Within r2SCAN, Fe10 Lu1 Si2 in C2/m is found to have a V/N of 12.7 Å³/atom. The (102) surface of MgCd2ZnS4 in I-42m was studied in r2SCAN+rVV10, where its E_surf equals 0.64 J/m2. Experiment gives TmNi4In (F-43m) a volume of 14.25 Å³/atom (diffraction). Within r2SCAN, TmNi4In in F-43m is found to have a V/N of 13.9 Å³/atom. In8 Mg15 N32 P8 Sn1 in P1 was studied in r2SCANh, where its E_form equals -0.80 eV/atom. Within r2SCAN, Ga19 Rh6 in C2/m is found to have a D_calc of 8.07 g cm⁻³, a ΔE vs. competing phases of 46 meV atom⁻¹, an E_coh per atom of 3.85 eV/atom and a DOS at the Fermi level of 0.18 per eV per atom. The (210) surface of LaPdSn in Pnma was studied in r2SCAN+rVV10, where its work function Φ equals 3.34 eV. Within HSE06+D3, Ga4 Hg1 Sb4 Te1 in R3m is found to have an E_form of -0.18 eV/atom. Within r2SCAN, Ir1 Ni3 in I4/mmm is found to have an E_form of 0.01 eV/atom. Within r2SCANh, Ge15 Mn1 O48 Sr16 in Fm-3m is found to have a calculated VBM–CBM gap of 2.35 eV. Within HSE06, La2 O5 Sr2 in Cc is found to have a V/N of 15.7 Å³/atom. Within r2SCAN, SrPd2Al in Pmmn is found to have an energy cost of the most favourable interchange of two atoms of different species of 1.45 eV. Within r2SCAN, As3 Ca2 Pd9 in C2/c is found to have an incompressibility of 113 GPa. In1 Sc1 Se2 in R-3m was studied in the study of doping limits (r2SCAN, against HSE06's band edges), where its n-type doping limit below the conduction band minimum equals 0.898 eV. Tb5 Tl1 Zn4 in R-3m was studied in r2SCAN, where its V/N equals 23.6 Å³/atom. NbNiTe5 in Cmcm was studied in r2SCAN+rVV10, where its elongation of the equilibrium morphology equals 1.12, its flatness of the Wulff polyhedron equals 3.02, its percentage area of the main crystallographic form in the equilibrium habit equals 54 %, its weighted surface energy of the Wulff shape equals 0.40 J/m2, its formation energy of a 5-nanometer particle equals -0.272 eV/atom and its degree of sphericity of the equilibrium crystal habit equals 0.75. 6H-Ba3YRu2O9 was studied in r2SCAN, where its D_calc equals 6.43 g cm⁻³, its ΔE vs. competing phases equals -2 meV atom⁻¹ and its E_coh per atom equals 5.75 eV/atom. Ge2 O7 Pb2 Rb2 in P-3m1 was studied in r2SCAN+rVV10, where its incompressibility equals 45 GPa. When SnSe (orthorhombic distorted rock salt) is measured, the band gap is 0.9 eV (300 K, indirect). When SnSe (orthorhombic layered, Pnma) is measured, the smallest direct gap is 1.06 eV (single crystal, 300 K, spectroscopic ellipsometry). β-tin selenide was studied in HSE06, where its calculated smallest direct gap equals 0.66 eV and its calculated band gap with SOC equals 0.49 eV. Within r2SCAN, the (10-14) surface of As1 S1 Sc2 in R-3m is found to have an E_surf of 0.66 J/m2. Within r2SCAN, the (21-30) surface of lutetium scandate in P63cm is found to have an E_surf of 1.33 J/m2. Within r2SCANh, Zn8ZrTi7N16 in P1 is found to have a V/N of 12.1 Å³/atom. Within r2SCAN+rVV10, tetradymite-type Sb2Te2Se is found to have an E_exf per unit area of 19.9 meV/Å² and an E_exf (no vdW term) of 5.24 meV/Å². Within r2SCAN, the (110) surface of iron diboride in Pnma (NM calculation) is found to have an E_surf of 2.97 J/m2. Within r2SCAN+rVV10, the (11-20) surface of Sb2TeSe2 in R3m is found to have an E_surf of 0.48 J/m2. The (20-21) surface of Ti6ZnSb in P-6m2 was studied in PBEsol, where its E_surf equals 1.84 J/m2. As1 Ga2 Li1 Se2 in I-4m2 was studied in r2SCAN+rVV10, where its energy cost of the most favourable interchange of two atoms of different species equals 1.19 eV. Hg7Cd8PtTe8S8 in P1 was studied in r2SCAN+rVV10, where its E_form equals -0.37 eV/atom. Ca3SiO5 in I4/mcm was studied in DD-r2SCANH, where its calculated VBM–CBM gap equals 7.38 eV. Mg1 Se5 Zn4 in P3m1 was studied in HSE06, where its V/N equals 23.8 Å³/atom. Within r2SCAN, the (130) surface of Bi2 Ca3 O1 in Cmcm is found to have a work function Φ of 3.78 eV. Ca2 Gd1 O3 in P-3m1 was studied in r2SCAN, where its incompressibility equals 129 GPa. La1 Zn5 in P6/mmm was studied in RPBE (remark: −0.97 eV and −1.34 eV on other faces), where its ΔE_ads(OH) at the RPBE level equals -1.84 eV.